Relaxed structures from a DFT study of Se on O's site in BeO (P63mc)

They can include metastable forms and reference structures, such as a clean host or a free molecule. Learned potentials proposed many of the starting structures, and made any amorphous part.

A periodic cell (Be112O111Se, charge +1, atomic moments summing to 0.8 μB), relaxed in r2SCAN:
224
Lattice="-1.3454 11.6517 -4.3705 -9.4179 6.991 4.3705 9.4179 -2.3303 8.741" pbc="T T T"
O -1.346 8.532 -2.722
O -2.764 10.782 -2.72
O 0.072 10.781 -2.721
O -4.153 13.188 -2.719
Be -1.347 10.073 -2.181
Be -3.01 12.243 -2.101
O -0.001 3.154 -0.601
O -1.349 5.454 -0.542
O -2.694 7.773 -0.539
O 0.002 7.774 -0.537
O -4.052 10.083 -0.531
O -1.347 10.099 -0.534
O 1.36 10.085 -0.531
O -5.402 12.42 -0.53
O -2.738 12.4 -0.501
O -6.725 14.752 -0.54
Be -1.363 3.916 -0.006
Be -2.699 6.226 -0.005
Be 0 6.229 -0.002
Be -4.042 8.535 0.002
Be -1.346 8.541 -0.001
Be 1.353 8.537 0.004
Be -2.701 10.842 0.026
Be 0.008 10.841 0.025
Be -5.391 10.868 0.005
Be 2.7 10.869 0.004
Be -6.738 13.203 0.002
Be -4.069 13.211 0.025
Be -1.346 13.203 0.006
Be -8.067 15.52 -0.006
Be -5.385 15.535 -0.002
Be -9.399 17.832 -0.008
Se 0 1.554 1.621
O -5.385 6.213 1.648
O 2.713 6.249 1.649
O -2.713 6.25 1.647
O -6.71 8.547 1.633
O -1.347 8.553 1.65
O 4.041 8.553 1.648
O -8.061 10.887 1.634
O -9.419 13.202 1.647
O -6.722 13.199 1.65
O -1.347 13.202 1.639
O -8.052 15.498 1.646
O -5.375 15.529 1.648
O -4.047 3.889 1.651
O -1.389 3.993 1.653
O 1.388 3.991 1.653
O 0 6.244 1.654
O -4.038 8.551 1.65
O 1.349 8.551 1.653
O -5.384 10.872 1.655
O -2.694 10.868 1.66
O -0.002 10.869 1.659
O 2.687 10.876 1.651
O -4.043 13.205 1.659
Be -2.711 3.118 2.192
Be 2.711 3.117 2.192
Be -4.04 5.443 2.184
Be 4.041 5.442 2.184
Be -1.381 5.519 2.189
Be 1.381 5.518 2.189
Be -5.365 7.763 2.18
Be -2.696 7.788 2.186
Be 0 7.789 2.188
Be 2.698 7.787 2.187
Be -6.722 10.1 2.181
Be -4.041 10.097 2.191
Be -1.348 10.097 2.195
Be 1.344 10.098 2.19
Be 4.021 10.098 2.18
Be -8.068 12.444 2.18
Be -5.384 12.422 2.191
Be -2.695 12.424 2.186
Be 0.002 12.424 2.185
Be -6.712 14.742 2.184
Be -9.415 14.751 2.182
Be -4.039 14.755 2.192
Be -8.021 17.017 2.187
Be 1.664 0.59 2.269
Be -0.001 3.475 2.273
Be -9.418 8.543 3.692
O 4.057 0.771 3.841
O -2.689 3.105 3.838
O 2.689 3.104 3.838
O 5.383 3.106 3.835
O -6.714 5.424 3.827
O -4.029 5.435 3.835
O 4.03 5.433 3.834
O -1.349 5.456 3.843
O 1.349 5.455 3.843
O -8.031 7.742 3.767
O -5.366 7.762 3.828
O -2.686 7.773 3.836
O -0.001 7.775 3.839
O 2.687 7.771 3.838
O 5.369 7.757 3.827
O -6.732 10.095 3.841
O -4.039 10.098 3.838
O -1.349 10.099 3.839
O 1.338 10.098 3.836
O 4.021 10.095 3.829
O -8.069 12.444 3.829
O -5.382 12.424 3.838
O -2.691 12.427 3.833
O -0.003 12.427 3.832
O -6.719 14.759 3.834
O -4.037 14.755 3.835
O 1.39 0.749 3.87
O -0.001 3.159 3.873
Be 2.722 1.559 4.395
Be 5.392 1.556 4.374
Be -1.369 3.907 4.397
Be 1.369 3.906 4.397
Be 4.04 3.882 4.369
Be -5.369 6.206 4.366
Be -2.692 6.225 4.375
Be 0 6.227 4.377
Be 2.694 6.221 4.375
Be 5.374 6.201 4.365
Be -6.691 8.542 4.363
Be -4.022 8.547 4.369
Be -1.343 8.549 4.373
Be 1.341 8.547 4.372
Be 4.025 8.54 4.368
Be 6.709 8.512 4.362
Be -8.056 10.906 4.365
Be -5.376 10.876 4.375
Be -2.692 10.875 4.371
Be -0.006 10.875 4.369
Be 2.675 10.874 4.367
Be 5.346 10.875 4.364
Be -6.718 13.215 4.369
Be -4.036 13.2 4.368
Be -1.346 13.199 4.367
Be 1.343 13.2 4.368
Be -5.378 15.535 4.369
Be -2.691 15.519 4.354
O 6.711 -0.771 6.004
O 2.696 1.552 6.029
O 5.384 1.552 6.025
O -1.35 3.887 6.034
O 1.35 3.886 6.034
O 4.032 3.871 6.019
O 6.722 3.882 6.017
O -5.356 6.199 6.022
O -2.68 6.213 6.027
O 0.001 6.213 6.03
O 2.684 6.206 6.027
O 5.36 6.176 6.016
O -6.612 8.526 6.022
O -3.994 8.546 6.019
O -1.334 8.545 6.025
O 1.336 8.542 6.025
O 4.011 8.529 6.022
O -5.373 10.879 6.023
O -2.69 10.878 6.02
O -0.013 10.876 6.018
O 2.648 10.873 6.017
O -4.035 13.201 6.018
O -1.347 13.204 6.019
O 1.341 13.199 6.017
O -2.695 15.516 6.001
Be 8.065 3.124 6.55
Be -4.047 14.745 6.548
Be -1.346 14.747 6.548
Be 4.04 0.774 6.56
Be 6.722 0.782 6.552
Be 0 3.105 6.551
Be 2.695 3.101 6.561
Be 5.38 3.105 6.555
Be -4.019 5.426 6.554
Be -1.341 5.44 6.562
Be 1.343 5.437 6.561
Be 4.024 5.414 6.554
Be 6.722 5.429 6.552
Be 5.329 7.695 6.557
Be -5.293 7.758 6.558
Be -2.668 7.768 6.554
Be 0 7.767 6.557
Be 2.674 7.758 6.553
Be -4.026 10.101 6.555
Be -1.35 10.101 6.552
Be 1.319 10.098 6.553
Be 3.948 10.088 6.558
Be -2.691 12.427 6.554
Be -0.004 12.425 6.553
Be 2.681 12.426 6.552
O 8.031 -1.579 8.138
O 4.036 0.775 8.207
O 6.731 0.775 8.212
O 0 3.099 8.197
O 2.692 3.102 8.204
O 5.381 3.106 8.206
O -4.029 5.433 8.203
O -1.339 5.438 8.223
O 1.339 5.436 8.223
O 4.033 5.428 8.204
O -2.686 7.769 8.203
O -0.001 7.761 8.222
O 2.686 7.764 8.203
O -1.348 10.1 8.201
O 1.336 10.098 8.203
O -2.693 12.428 8.205
O -0.001 12.427 8.204
O -1.346 14.761 8.209
Be 5.375 1.557 8.743
Be 1.346 3.866 8.725
Be 4.035 3.878 8.739
Be -2.698 6.22 8.726
Be 0.001 6.214 8.731
Be 2.7 6.215 8.726
Be -1.354 8.554 8.726
Be 1.352 8.551 8.726
Be -2.692 10.875 8.738
Be -0.005 10.875 8.737
Be -1.346 13.196 8.74
O 1.349 3.863 10.373
O -1.357 8.558 10.375
O 0 6.213 10.469
Be 2.701 3.09 10.918
Be -1.421 5.392 10.852
Be 1.42 5.391 10.852
Be 0 7.855 10.854

A periodic cell (Be112O111Se, charge +3, atomic moments summing to 0.8 μB), relaxed in r2SCAN with forces of up to 0.11 eV/Å left:
224
Lattice="-1.3454 11.6517 -4.3705 -9.4179 6.991 4.3705 9.4179 -2.3303 8.741" pbc="T T T"
O -1.345 8.535 -2.713
O -2.704 10.843 -2.733
O 0.077 10.763 -2.657
O -4.079 13.191 -2.727
Be -1.326 10.043 -2.136
Be -3.095 12.197 -2.052
O -0.016 3.186 -0.655
O -2.685 12.42 -0.561
O -1.352 5.453 -0.539
O -2.693 7.77 -0.529
O 0.006 7.765 -0.528
O -4.03 10.098 -0.538
O -1.337 10.087 -0.512
O 1.37 10.072 -0.509
O -5.375 12.43 -0.541
O -6.724 14.763 -0.537
Be -1.367 3.916 -0.033
Be -2.7 6.223 -0.002
Be 0.001 6.222 -0.006
Be -4.025 8.536 0.012
Be -1.341 8.523 0.017
Be 1.36 8.52 0.019
Be -2.675 10.832 0.036
Be -5.373 10.883 0.008
Be 2.709 10.856 0.024
Be -6.73 13.214 0
Be -4.058 13.228 0.026
Be -1.312 13.18 0.011
Be -8.067 15.515 0.003
Be 0.023 10.816 0.069
Be -9.423 17.748 0.086
Se 0.196 1.439 1.377
O -1.356 3.928 1.646
O 1.365 3.903 1.641
O -6.719 8.554 1.638
O -8.046 10.9 1.619
O -9.414 13.205 1.648
O -6.707 13.199 1.646
O -4.027 13.195 1.646
O -1.339 13.196 1.633
O -5.366 15.526 1.648
O -4.033 3.887 1.655
O -5.391 6.22 1.662
O -2.709 6.234 1.652
O 0.003 6.215 1.659
O 2.708 6.222 1.652
O -4.046 8.547 1.661
O -1.347 8.54 1.661
O 1.349 8.536 1.665
O 4.04 8.541 1.652
O -5.379 10.867 1.654
O -2.689 10.868 1.655
O 0.003 10.858 1.682
O 2.685 10.872 1.664
O -8.045 15.495 1.652
Be -2.711 3.119 2.194
Be 2.747 3.112 2.236
Be -4.043 5.441 2.192
Be 4.048 5.434 2.19
Be -1.385 5.516 2.188
Be 1.383 5.521 2.194
Be -5.376 7.761 2.195
Be -2.697 7.781 2.194
Be 0 7.78 2.197
Be 2.696 7.776 2.191
Be -6.718 10.11 2.182
Be -4.036 10.096 2.198
Be -1.343 10.088 2.208
Be 1.348 10.088 2.207
Be 4.006 10.091 2.181
Be -5.374 12.42 2.189
Be -2.685 12.418 2.192
Be 0.012 12.418 2.2
Be -8.056 12.462 2.173
Be -9.409 14.747 2.192
Be -6.7 14.736 2.189
Be -4.035 14.746 2.187
Be -7.992 16.991 2.224
Be -0.005 3.57 2.321
Be 1.733 0.547 2.409
O -2.687 3.107 3.834
O 0.011 3.105 3.815
O 5.388 3.106 3.84
O -4.042 5.442 3.843
O -1.343 5.435 3.838
O 1.349 5.431 3.839
O 4.035 5.432 3.842
O -6.746 5.463 3.85
O -2.693 7.766 3.841
O 0.002 7.76 3.845
O 2.692 7.76 3.844
O 5.374 7.755 3.827
O -6.738 10.089 3.847
O -4.04 10.095 3.844
O -1.347 10.092 3.845
O 1.344 10.092 3.847
O 4.021 10.093 3.831
O -8.062 12.44 3.829
O -5.377 12.418 3.836
O -2.687 12.422 3.834
O 0.002 12.425 3.841
O -6.715 14.749 3.838
O -4.034 14.747 3.827
O 1.415 0.732 3.925
O 4.067 0.761 3.862
O 2.701 3.101 3.861
O -5.413 7.771 3.85
O -8.281 7.888 4.231
Be 6.701 8.517 4.326
Be -8.063 10.911 4.327
Be 5.343 10.878 4.337
Be -2.697 15.502 4.339
Be 2.748 1.555 4.436
Be 5.4 1.559 4.383
Be -4.045 3.889 4.374
Be -1.376 3.893 4.395
Be 1.388 3.892 4.405
Be 4.058 3.886 4.384
Be -5.377 6.211 4.389
Be -2.697 6.221 4.375
Be 0.002 6.221 4.378
Be 2.703 6.215 4.378
Be 5.38 6.2 4.362
Be -4.015 8.55 4.376
Be -1.341 8.545 4.375
Be 1.344 8.544 4.373
Be 4.027 8.54 4.36
Be -5.364 10.886 4.381
Be -2.685 10.87 4.375
Be -0.001 10.87 4.376
Be 2.676 10.875 4.37
Be -6.709 13.21 4.367
Be -4.032 13.194 4.367
Be -1.345 13.181 4.374
Be 1.349 13.192 4.379
Be -5.377 15.525 4.369
Be -6.63 8.605 4.456
O 6.695 -0.769 5.988
O 5.385 1.557 6.029
O -1.338 3.875 6.019
O 1.352 3.884 6.041
O 4.04 3.877 6.029
O 6.723 3.89 6.02
O -5.354 6.198 6.04
O -2.674 6.207 6.023
O 0.012 6.207 6.043
O 2.684 6.203 6.042
O 5.375 6.195 6.017
O -3.989 8.541 6.021
O -1.328 8.544 6.024
O 1.349 8.546 6.026
O 4.035 8.539 6.022
O -5.373 10.872 6.031
O -2.688 10.877 6.021
O -0.003 10.881 6.022
O 2.668 10.882 6.021
O -4.036 13.191 6.018
O -1.345 13.206 6.026
O 1.343 13.213 6.031
O -2.7 15.499 5.987
O 2.707 1.554 6.051
O -6.596 8.529 6.084
Be 6.713 0.787 6.542
Be 0.001 3.09 6.546
Be 8.061 3.139 6.547
Be -1.345 5.429 6.544
Be 1.348 5.434 6.548
Be 0.007 7.782 6.54
Be 2.681 7.768 6.544
Be -1.343 10.107 6.549
Be -4.057 14.725 6.542
Be 4.046 0.771 6.574
Be 2.711 3.098 6.569
Be 5.386 3.107 6.562
Be -4.009 5.418 6.559
Be 4.038 5.415 6.554
Be 6.727 5.427 6.562
Be -5.257 7.745 6.595
Be 5.326 7.692 6.562
Be -2.657 7.766 6.551
Be -4.013 10.098 6.562
Be 1.326 10.107 6.552
Be 3.949 10.095 6.553
Be -2.688 12.421 6.556
Be -0.001 12.427 6.559
Be 2.684 12.437 6.556
Be -1.352 14.74 6.55
O 7.996 -1.58 8.086
O 4.039 0.774 8.217
O 6.73 0.776 8.204
O -0.002 3.087 8.189
O 2.695 3.102 8.21
O 5.379 3.108 8.214
O -4.029 5.423 8.203
O -1.347 5.434 8.214
O 4.045 5.436 8.206
O -2.683 7.769 8.199
O 0.002 7.773 8.214
O 2.704 7.778 8.194
O -1.343 10.107 8.197
O 1.35 10.106 8.201
O -2.691 12.431 8.209
O 0 12.436 8.213
O -1.344 14.772 8.216
O 1.334 5.442 8.314
Be -0.053 6.246 8.637
Be 5.373 1.559 8.745
Be 1.341 3.8 8.697
Be 4.042 3.878 8.749
Be -2.716 6.223 8.715
Be 2.758 6.254 8.695
Be -1.363 8.571 8.712
Be 1.366 8.569 8.712
Be -2.688 10.877 8.738
Be 0 10.879 8.735
Be -1.352 13.182 8.746
Be 1.374 5.421 10.315
O 1.339 3.873 10.381
O -1.368 8.572 10.357
O -0.003 6.216 10.504
Be -1.493 5.348 10.819
Be 0.001 7.943 10.82
Be 2.698 3.102 10.934
Be -0.104 6.274 12.173

A periodic cell (Be112O111Se, charge +6), relaxed in r2SCAN with forces of up to 0.11 eV/Å left:
224
Lattice="-1.3454 11.6517 -4.3705 -9.4179 6.991 4.3705 9.4179 -2.3303 8.741" pbc="T T T"
O -1.35 8.542 -2.717
O -2.67 10.899 -2.717
O -0.006 10.855 -2.723
O -4.033 13.205 -2.712
Be -1.486 9.986 -2.125
Be -3.075 12.234 -2.032
O 0.004 3.126 -0.558
O 1.341 10.166 -0.555
O -1.346 5.431 -0.527
O -2.697 7.751 -0.535
O 0.001 7.772 -0.529
O -4.04 10.1 -0.539
O -1.39 10.062 -0.526
O -5.373 12.434 -0.537
O -2.676 12.422 -0.545
O -6.721 14.756 -0.533
Be -9.424 17.733 -0.201
Be -1.36 3.888 -0.008
Be -2.7 6.198 0.001
Be -0.009 6.198 -0.001
Be -4.029 8.531 0.007
Be -1.373 8.472 0.032
Be -5.385 10.889 0.005
Be -6.735 13.203 -0.002
Be -4.082 13.235 0.04
Be -1.435 13.256 0.049
Be -8.068 15.481 -0.035
Be -5.39 15.534 0
Be 1.347 8.422 0.051
Be -0.163 10.697 0.148
Be -2.733 10.841 0.056
Be 2.875 10.749 0.163
O -8.065 10.892 1.637
O -5.375 10.878 1.649
O -1.339 13.202 1.63
O -8.075 15.505 1.64
Se 1.08 0.929 1.687
O -4.029 3.877 1.661
O -1.342 3.885 1.659
O 1.333 3.859 1.657
O -5.378 6.21 1.652
O -2.7 6.218 1.654
O -0.003 6.213 1.659
O 2.694 6.219 1.657
O -4.032 8.546 1.652
O -1.347 8.54 1.66
O 1.343 8.547 1.65
O 4.038 8.541 1.663
O -6.71 8.553 1.659
O -2.691 10.872 1.66
O -0.012 10.864 1.669
O 2.698 10.862 1.687
O -9.423 13.202 1.657
O -6.719 13.201 1.652
O -4.03 13.203 1.655
O -5.384 15.533 1.658
Be -5.349 7.752 2.146
Be -6.72 10.138 2.147
Be -7.94 16.931 2.128
Be -2.704 3.115 2.207
Be 2.714 3.285 2.25
Be -4.031 5.427 2.181
Be -1.38 5.499 2.195
Be 1.36 5.536 2.206
Be 4.053 5.468 2.195
Be -2.695 7.767 2.193
Be -0.01 7.773 2.213
Be 2.701 7.774 2.209
Be -4.042 10.098 2.192
Be -1.378 10.075 2.242
Be 1.343 10.077 2.238
Be 4.05 10.073 2.24
Be -8.067 12.449 2.179
Be -5.378 12.426 2.19
Be -2.701 12.419 2.209
Be -0.012 12.429 2.222
Be -9.434 14.724 2.188
Be -6.699 14.717 2.187
Be -4.034 14.745 2.198
Be -0.024 3.539 2.342
Be 2.706 -0.008 3.495
O 1.403 0.747 3.774
O 3.974 0.749 3.815
O -2.687 3.108 3.849
O 0.013 3.105 3.834
O 5.37 3.101 3.842
O -6.72 5.433 3.83
O -4.038 5.439 3.846
O -1.342 5.436 3.844
O 1.339 5.445 3.845
O 4.037 5.453 3.845
O -5.377 7.762 3.83
O -2.687 7.765 3.841
O 0.001 7.766 3.849
O 2.691 7.77 3.848
O 5.385 7.77 3.844
O -6.731 10.112 3.821
O -4.042 10.099 3.84
O 1.343 10.094 3.847
O -8.072 12.431 3.843
O -5.38 12.431 3.84
O -2.689 12.421 3.837
O 0 12.424 3.837
O -4.033 14.749 3.837
O -6.729 14.764 3.839
O 2.692 3.166 3.852
O -1.35 10.093 3.854
O 4.044 10.096 3.858
O -8.129 7.801 4.196
Be -6.617 8.615 4.171
Be -5.362 6.202 4.316
Be 6.707 8.537 4.339
Be -3.989 8.565 4.34
Be -8.078 10.898 4.339
Be 5.473 1.607 4.415
Be -1.395 3.912 4.412
Be 1.351 3.945 4.436
Be 4.082 3.943 4.403
Be -2.689 6.221 4.372
Be -0.004 6.233 4.393
Be 2.697 6.234 4.391
Be 5.387 6.219 4.37
Be -1.337 8.546 4.383
Be 1.345 8.546 4.388
Be 4.032 8.543 4.378
Be -5.358 10.902 4.362
Be -2.686 10.877 4.382
Be -0.002 10.869 4.389
Be 2.684 10.871 4.383
Be -6.716 13.194 4.372
Be -4.027 13.196 4.375
Be -1.35 13.179 4.378
Be 1.35 13.183 4.383
Be -5.357 15.49 4.392
Be -2.695 15.511 4.361
Be 2.756 1.78 4.515
O 6.715 -0.781 6.019
O 5.372 1.543 6.017
O 2.691 1.566 6.039
O -1.345 3.884 6.032
O 4.037 3.882 6.033
O 6.719 3.876 6.022
O -5.399 6.223 6.043
O -2.69 6.215 6.032
O 5.381 6.208 6.026
O -1.337 8.544 6.031
O 1.346 8.547 6.033
O 4.039 8.545 6.031
O -6.714 8.563 6.021
O -4.012 8.56 6.009
O -5.386 10.878 6.026
O -2.694 10.875 6.027
O -0.005 10.875 6.026
O 2.681 10.876 6.024
O -4.035 13.2 6.025
O -1.347 13.197 6.02
O 1.347 13.2 6.025
O -2.7 15.517 6.009
O 1.345 3.897 6.057
O 0.007 6.211 6.056
O 2.685 6.21 6.051
Be -5.179 7.73 6.5
Be -1.374 14.725 6.519
Be 4.052 0.778 6.604
Be 6.726 0.776 6.569
Be -0.008 3.108 6.571
Be 2.702 3.136 6.605
Be 5.384 3.107 6.574
Be 8.061 3.117 6.559
Be -3.972 5.396 6.562
Be -1.34 5.435 6.556
Be 4.036 5.431 6.563
Be 6.707 5.403 6.56
Be 1.348 5.452 6.565
Be 5.307 7.706 6.568
Be -2.641 7.769 6.556
Be 0.007 7.786 6.552
Be 2.677 7.777 6.556
Be -4.014 10.127 6.563
Be -1.342 10.105 6.558
Be 1.33 10.105 6.559
Be 3.964 10.097 6.56
Be -2.69 12.422 6.556
Be -0.002 12.416 6.551
Be 2.691 12.423 6.555
Be -4.046 14.734 6.56
O 8.063 -1.565 8.184
O 4.041 0.772 8.216
O 6.734 0.769 8.214
O -0.003 3.091 8.203
O 2.696 3.099 8.22
O 5.381 3.096 8.211
O -4.005 5.414 8.212
O -1.34 5.438 8.226
O 4.044 5.435 8.21
O -2.703 7.765 8.207
O -0.005 7.771 8.226
O 2.697 7.779 8.207
O -1.352 10.1 8.21
O 1.343 10.103 8.209
O -2.696 12.426 8.21
O -0.006 12.429 8.21
O -1.358 14.753 8.191
O 1.336 5.442 8.344
Be -0.046 6.249 8.64
Be 6.72 -0.769 8.742
Be 1.342 3.798 8.709
Be 4.051 3.875 8.742
Be -2.666 6.219 8.749
Be 2.761 6.258 8.7
Be -1.347 8.568 8.734
Be 1.354 8.567 8.724
Be -2.68 10.883 8.743
Be -0.004 10.868 8.738
Be -1.358 13.168 8.728
Be 5.382 1.55 8.754
Be 1.375 5.421 10.299
O 1.344 3.865 10.4
O -1.359 8.551 10.383
O 0.014 6.207 10.562
Be 2.719 3.082 10.886
Be -1.442 5.368 10.876
Be 0.003 7.893 10.869
Be -0.049 6.246 12.304

A periodic cell (Be112O111Se, charge +5, atomic moments summing to 0.8 μB), relaxed in r2SCAN:
224
Lattice="-1.3454 11.6517 -4.3705 -9.4179 6.991 4.3705 9.4179 -2.3303 8.741" pbc="T T T"
O -1.358 8.507 -2.719
O 0.048 10.657 -2.741
O -2.664 10.876 -2.721
O -4.019 13.196 -2.717
Be -1.373 10.006 -2.158
Be -3.056 12.213 -2.038
O 0.005 3.138 -0.573
O 1.331 10.178 -0.558
O -1.345 5.434 -0.533
O -2.696 7.751 -0.533
O 0.003 7.773 -0.537
O -4.035 10.094 -0.541
O -1.373 10.07 -0.522
O -5.366 12.428 -0.542
O -2.674 12.421 -0.547
O -6.712 14.745 -0.544
Be -1.356 3.891 -0.014
Be -2.698 6.201 -0.002
Be -0.006 6.209 -0.005
Be -4.026 8.529 0.003
Be -1.366 8.493 0.019
Be 1.343 8.46 0.028
Be -2.715 10.834 0.043
Be -5.377 10.882 0
Be -6.725 13.197 -0.006
Be -4.066 13.229 0.032
Be -1.393 13.233 0.041
Be -8.059 15.468 -0.041
Be -5.384 15.53 -0.005
Be -9.417 17.68 -0.021
Be -0.148 10.751 0.146
Be 2.804 10.783 0.116
Se 0.934 1.132 1.638
O 1.344 8.554 1.643
O -8.06 10.888 1.63
O -5.375 10.872 1.646
O -9.423 13.185 1.649
O -6.709 13.188 1.646
O -1.343 13.205 1.639
O -8.05 15.448 1.627
O -4.02 3.873 1.654
O -1.327 3.882 1.651
O 1.362 3.934 1.656
O -5.379 6.208 1.652
O -2.696 6.213 1.652
O -0.002 6.224 1.654
O 2.702 6.235 1.653
O -6.713 8.55 1.651
O -4.035 8.541 1.653
O -1.349 8.54 1.657
O 4.041 8.547 1.657
O -2.691 10.87 1.658
O -0.016 10.865 1.685
O 2.692 10.868 1.671
O -4.028 13.201 1.651
O -5.378 15.529 1.651
Be -8.009 16.909 2.073
Be -2.69 3.11 2.201
Be 2.718 3.274 2.247
Be -4.03 5.425 2.179
Be -1.369 5.492 2.19
Be 1.366 5.539 2.2
Be 4.052 5.47 2.192
Be -5.357 7.75 2.152
Be -2.692 7.764 2.186
Be -0.008 7.778 2.202
Be 2.701 7.782 2.2
Be -6.719 10.128 2.151
Be -4.04 10.095 2.187
Be -1.374 10.076 2.235
Be 1.341 10.084 2.227
Be 4.039 10.081 2.22
Be -8.062 12.447 2.173
Be -5.373 12.421 2.186
Be -2.698 12.42 2.203
Be -0.011 12.431 2.223
Be -9.431 14.712 2.178
Be -6.694 14.711 2.182
Be -4.033 14.747 2.192
Be 0.008 3.494 2.308
Be 2.611 -0.004 3.303
O 3.933 0.73 3.778
O -2.681 3.106 3.842
O 0.019 3.11 3.829
O 5.365 3.096 3.835
O -6.719 5.422 3.823
O -4.039 5.437 3.841
O -1.342 5.437 3.84
O 4.036 5.448 3.841
O 1.342 5.453 3.847
O -5.391 7.764 3.836
O -2.691 7.763 3.837
O 0.001 7.769 3.845
O 2.693 7.773 3.844
O 5.388 7.767 3.84
O -6.732 10.11 3.824
O -4.042 10.098 3.836
O 1.346 10.095 3.844
O 4.044 10.097 3.848
O -8.068 12.44 3.833
O -5.38 12.431 3.837
O -2.69 12.422 3.837
O 0 12.425 3.841
O -6.729 14.769 3.835
O -4.036 14.753 3.834
O 1.392 0.77 3.862
O 2.689 3.154 3.856
O -1.353 10.091 3.852
O -8.163 7.816 4.214
Be -6.628 8.614 4.229
Be -5.374 6.194 4.321
Be 6.72 8.528 4.347
Be -3.998 8.562 4.336
Be -8.071 10.914 4.34
Be 5.447 1.598 4.4
Be -1.38 3.905 4.399
Be 1.354 3.942 4.426
Be 4.067 3.928 4.398
Be -2.692 6.217 4.368
Be -0.003 6.233 4.386
Be 2.698 6.233 4.385
Be 5.387 6.213 4.367
Be -1.34 8.544 4.378
Be 1.346 8.546 4.382
Be 4.038 8.542 4.372
Be -5.359 10.902 4.363
Be -2.687 10.876 4.379
Be -0.002 10.868 4.384
Be 2.688 10.87 4.377
Be -6.716 13.206 4.37
Be -4.029 13.199 4.372
Be -1.351 13.183 4.378
Be 1.351 13.185 4.381
Be -5.366 15.505 4.384
Be -2.696 15.51 4.36
Be 2.7 1.724 4.499
O 6.713 -0.78 6.012
O 5.367 1.54 6.007
O 2.692 1.567 6.047
O -1.345 3.884 6.026
O 4.036 3.882 6.03
O 6.716 3.868 6.018
O -5.404 6.214 6.032
O -2.696 6.212 6.028
O 2.686 6.21 6.046
O 5.38 6.2 6.021
O -1.34 8.54 6.027
O 1.348 8.544 6.029
O 4.047 8.541 6.026
O -6.755 8.587 6.035
O -4.019 8.558 6.002
O -5.38 10.883 6.024
O -2.694 10.874 6.024
O -0.003 10.871 6.023
O 2.688 10.871 6.019
O -4.034 13.203 6.021
O -1.345 13.198 6.021
O 1.351 13.197 6.023
O -2.696 15.515 6.007
O 1.345 3.897 6.053
O 0.004 6.212 6.052
Be -1.346 5.433 6.55
Be -5.185 7.721 6.498
Be -2.648 7.765 6.55
Be 0.007 7.783 6.547
Be -0.001 12.416 6.549
Be 2.698 12.42 6.548
Be -1.359 14.731 6.539
Be 4.044 0.776 6.593
Be 6.722 0.774 6.559
Be -0.009 3.107 6.566
Be 2.702 3.129 6.595
Be 5.381 3.104 6.567
Be 8.059 3.114 6.554
Be -3.993 5.397 6.559
Be 1.348 5.45 6.559
Be 4.039 5.429 6.559
Be 6.714 5.405 6.558
Be 5.336 7.702 6.559
Be 2.685 7.774 6.551
Be -4.018 10.126 6.559
Be -1.343 10.103 6.553
Be 1.335 10.102 6.554
Be 3.975 10.091 6.555
Be -2.689 12.423 6.554
Be -4.044 14.737 6.557
O 8.059 -1.564 8.176
O 4.042 0.771 8.213
O 6.736 0.769 8.207
O -0.006 3.092 8.2
O 2.696 3.1 8.216
O 5.381 3.094 8.207
O -4.027 5.425 8.209
O -1.347 5.439 8.221
O 4.043 5.433 8.208
O -2.714 7.765 8.2
O -0.007 7.769 8.222
O 2.699 7.776 8.202
O -1.354 10.095 8.204
O 1.348 10.099 8.203
O -2.699 12.418 8.205
O -0.003 12.419 8.204
O -1.351 14.745 8.197
O 1.334 5.443 8.329
Be -0.048 6.245 8.634
Be 6.721 -0.772 8.735
Be 5.384 1.548 8.748
Be 1.342 3.799 8.707
Be 4.049 3.873 8.742
Be -2.687 6.216 8.74
Be 2.758 6.254 8.696
Be -1.355 8.564 8.728
Be 1.357 8.563 8.719
Be -2.685 10.877 8.741
Be -0.003 10.862 8.733
Be -1.36 13.16 8.733
Be 1.375 5.414 10.318
O 1.345 3.863 10.385
O -1.362 8.547 10.375
O 0.013 6.206 10.557
Be 2.709 3.084 10.902
Be -1.448 5.364 10.871
Be 0.004 7.898 10.862
Be -0.053 6.25 12.286
